Sr2TiNbO6 (C2/m) | r²SCAN+U | Ti 3d electron count per atom (filled states) 2.1 | centroid of the occupied Ti 3d PDOS (EF = 0) -5.29 eV | Nb 4d electron count per atom (filled states) 2.8 | centroid of the occupied Nb 4d PDOS (EF = 0) -6.36 eV | O 2p electron count per atom (filled states) 5.1 | centroid of the occupied O 2p PDOS (EF = 0) -5.62 eV
Zr2Be17 (R-3m) | r²SCAN | L* (CIELAB colour) 77 | color coordinate a* 0.00 | b* value 3 | CIE 1976 a,b chroma 3
Co3Ir (Cmmm) | r²SCAN | incompressibility 214 GPa
Sc8C3P2 (C2/m) | r²SCAN | Sc 3d electron count per atom (filled states) 1.8 | centroid of the occupied Sc 3d PDOS (EF = 0) -2.23 eV | C 2p electron count per atom (filled states) 3.5 | centroid of the occupied C 2p PDOS (EF = 0) -2.65 eV | P 3p electron count per atom (filled states) 4.2 | centroid of the occupied P 3p PDOS (EF = 0) -3.34 eV
ZrTi2Zn (P4/mmm) | r²SCAN | smallest titanium–titanium separation d_min 2.92 angstrom | minimum Zr–Zn interatomic distance 2.92 angstrom
Sr4CuAgN2 (Amm2) | r²SCAN | ε′(633 nm) 1.8 | absorptive part ε2 of the complex permittivity for 633 nm light 13
NaGdCu6O8 (Pm-3) | r²SCAN | mean atomic volume 10.7 A^3/atom
SrCu4AsP2 (P4/mmm) | r²SCAN | Cu NQCC (absolute value) 2.27 MHz | frequency of the uppermost Cu NQR line 1.16 MHz | main component Vzz of the EFG tensor at P 8.89 ×10²¹ V/m² | EFG asymmetry parameter η at the P site 0.00
BaPdZnAs2 (I-4m2) | r²SCAN | minimum Pd–As interatomic distance 2.55 angstrom | minimum Zn–As interatomic distance 2.55 angstrom | minimum Ba–As interatomic distance 3.44 angstrom
RaHBr (P4/nmm) | r²SCAN+rVV10 shifted to the HSE06 gap | ordinary refractive index at 589 nm 1.95 | refractive index along the c axis at 589 nm 1.94
FeRhIr (I4mm) | r²SCAN | R(450 nm) 72 % | R(550 nm) 73 % | R(633 nm) 74 % | R(650 nm) 74 %
ZrRh6Si4 (P-6m2) | r²SCAN | modulus of rigidity 96.8 GPa | tensile modulus 255 GPa | Poisson's ratio (μ) 0.32 | volumetric mass density 8.81 g cm⁻³ | bulk modulus 236 GPa | universal anisotropy index (5G_V/GR + KV/KR − 6) 0.19
TaV6Al (Amm2) | r²SCAN | density of states at the Fermi level 1.05 per eV per atom
cubic LaAlO3 (Pm-3m) | r²SCAN shifted to the HSE06 gap | zero-frequency electronic refractive index 2.04 | electronic part of the relative permittivity (εel) 4.14 | refractive index at a wavelength of 589 nm 2.07 | Abbe number 43 | E_onset (direct absorption, α = 1/μm) 5.83 eV | computed onset energy in excess of the band gap Eg 0.97 eV; vs experimental value: LaAlO3 (R-3c): refractive index 2 (single crystal, at 611 nm); LaAlO3 (perovskite, R-3c): electronic permittivity 4.51 (single crystal, FTIR reflectivity with factorized TO-LO fit)
W3B2 (P4/mbm) | r²SCAN | average Bader volume of W 13.2 Å³ | average Bader volume of B 8.9 Å³
Sc2Ni3Ge (P63/mmc) | r²SCAN | modulus of rigidity 77.3 GPa | tensile modulus 198 GPa | Poisson's ratio (μ) 0.28 | volumetric mass density 6.68 g cm⁻³ | bulk modulus 149 GPa | universal anisotropy index (5G_V/GR + KV/KR − 6) 0.39